crystal  symmetry  system  measured  method  remark  result
magnesium zinc oxide MgZn₃O₄  Pmm2  +1.5% equibiaxial strain in (001)  -  revPBE  doubtful  directionally averaged hole effective mass (harmonic mean) 0.680 m_e
Mg₄SeTe₃  P4mm  -  -  DFT-LDA  -  E_form -0.80 eV/atom
Co  Cmcm  -  Co (P63/mmc): band gap 0 eV (a metal, no gap)  DFT (PBE)  -  computed band gap 0.00 eV
CuGe₃Se₃Te  P4/mmm  -  -  DFT (PBEsol)  -  calculated density 6.398 g/cm3; avg. NN distance rNN 2.721 Å; a-axis length 5.551 Å; unit-cell parameter c 5.442 Å; avg. NN distance at the Cu site (6 neighbors) 2.757 Å